Computed values

According to r2SCAN+rVV10, RbGdCl4 [P2/c] (remark: the magnetic order is undecided) has a largest atomic moment of 6.93 μB, a magnetisation of 0.00 T and a lead of parallel spins over the best other order of 0.0 meV per magnetic atom. At the r2SCAN+rVV10, from the optical spectrum level, the calcium platinum phosphide CaPtP [P6₃/mmc] shows a plasma energy of the free electrons of 5.50 eV. At the DFT (PBEsol) level, Ta₂Nb intermetallic [Cmme] shows a logarithmic mean energy of the phonons that couple of 12.9 meV, a London penetration depth without defects of 34 nm, a coherence length without defects of 36 nm, a spread of the superconducting gap over the Fermi surface of 23 % and a product of λ and the phonons' mean square energy of 243 meV². According to DFT (r2SCAN), the cesium ruthenium mercury arsenide CsRuHgAs [Cmcm] has a magnetic moment of 0.00 μB/atom. At the r2SCAN+rVV10 level, Hg₂Cd intermetallic [I4/mmm] shows a share of sunlight that a flat surface absorbs of 21 %, a plasmonic quality −ε1/ε2 at 633 nm of 1.74 and a reflectance at 633 nm of 81 %. According to hybrid DFT (HSE06), strontium hydride fluoride [F-43m] has a computed band gap of 5.86 eV. At the DFT (r2SCAN) level, Ti2AlB2 [P-6m2] shows a volume of 12.0 Å³/atom. According to DFT (r2SCAN), BaSn2Te2S [Imm2] (gap: HSE06, wavelength: 589, thickness: 500) has a computed Kane energy of the transition across the least direct gap of 1.91 eV. At the DFT (r2SCAN) level, the magnesium beryllium silicide MgBeSi [P6₃/mmc] shows a resistivity at 300 K of 26.0 μΩ cm. At the DFT (r2SCAN) level, Th₃ScPb₃Bi intermetallic [R3m] shows a formation energy of -0.56 eV/atom. At the rev-vdW-DF2 level, the calcium copper oxide CaCu₂O₃ [Pmmn] shows a magnetic moment of 0.00 μB/atom. According to DFT (r2SCAN), ThCoH8 [Fm-3m] has a formation energy of -0.05 eV/atom. According to DFT (r2SCAN), the sodium lithium palladium hydride NaLi₃PdH₄ [P-43m] has a magnetic moment of 0.00 μB/atom. According to r2SCAN+D4, iodic anhydride [Cmc2₁] has a magnetic moment of 0.00 μB/atom. According to DFT (r2SCAN), zirconium cobalt trihydride [Cmcm] has a volume of 8.0 Å³/atom. According to r2SCAN+rVV10 with independent particles and HSE06's gap, at long wavelengths, the platinum scandium bromide PtSc₆Br₁₀ [P-1] has a long-wave birefringence by independent particles of 0.107 and a long-wave refractive index by independent particles of 2.64. At the DFT (r2SCAN) level, GaSbO₃ [R3m] shows a volume of 12.6 Å³/atom. At the hybrid DFT (HSE06) level, RbScW2O8 [P-3m1] (remark: without LO-TO splitting) shows a highest zone-center phonon of 1036 cm-1. At the r2SCAN+rVV10 level, SrAgPb intermetallic [P6₃/mmc] shows a magnetic moment of 0.00 μB/atom. According to DFT (r2SCAN), Zr₇Ga intermetallic [C2/c] has a magnetic moment of 0.00 μB/atom. At the DFT (r2SCAN) level, the thallium niobium oxide Tl₃NbO₄ [P6₃] shows a magnetic moment of 0.00 μB/atom. According to r2SCAN+rVV10, the barium bismuth antimonide BaBiSb₂ [P4/mmm] has a magnetic moment of 0.00 μB/atom. At the r2SCAN+U level, the barium cobalt oxide BaCo₂O₄ [P2₁/m] shows a magnetic moment of 0.00 μB/atom. In the lab, ZnIn2S4 (R3m) shows a refractive index of 2.5 (single crystal, at 480 nm, interference fringes at 10 micrometre wavelength). According to r2SCAN+rVV10 with independent particles and HSE06's gap, at long wavelengths, hexagonal zinc thioindate [P3m1] has a long-wave birefringence by independent particles of 0.177 and a long-wave refractive index by independent particles of 2.59. According to DFT (r2SCAN), Rb2Te [P63/mmc] has a computed Kane energy of the transition across the least direct gap of 1.25 eV. At the hybrid DFT (HSE06) level, Li₂AlO₂F [P-3m1] shows a computed band gap of 8.74 eV. According to DFT (r2SCAN), the copper tin tungsten selenide Cu₆SnWSe₈ [F-43m] has a magnetic moment of 0.00 μB/atom. When LaMg2 (Fd-3m) is measured, the density is 3.677 g/cm³. At the DFT (r2SCAN) level, C15 LaMg₂ [Fd-3m] shows a density of 3.66 g/cm³, an energy above competing phases of -7 meV/atom and a states at Fermi level of 0.75 per eV per atom. At the r2SCAN+rVV10 level, the lithium thallium nitride Li₃TlN [P3m1] shows a magnetic moment of 0.00 μB/atom. According to r2SCAN+rVV10, the cesium lead iodide Cs₂PbI₆ [Fm-3m] has a formation energy of -0.99 eV/atom. According to DFT (r2SCAN), Ti₄In₂CN [P-3m1] has a resistivity at 300 K of 25.4 μΩ cm. At the DFT (r2SCAN) level, Sc2W2AlC2N [P63/mmc] shows a volume of 12.4 Å³/atom.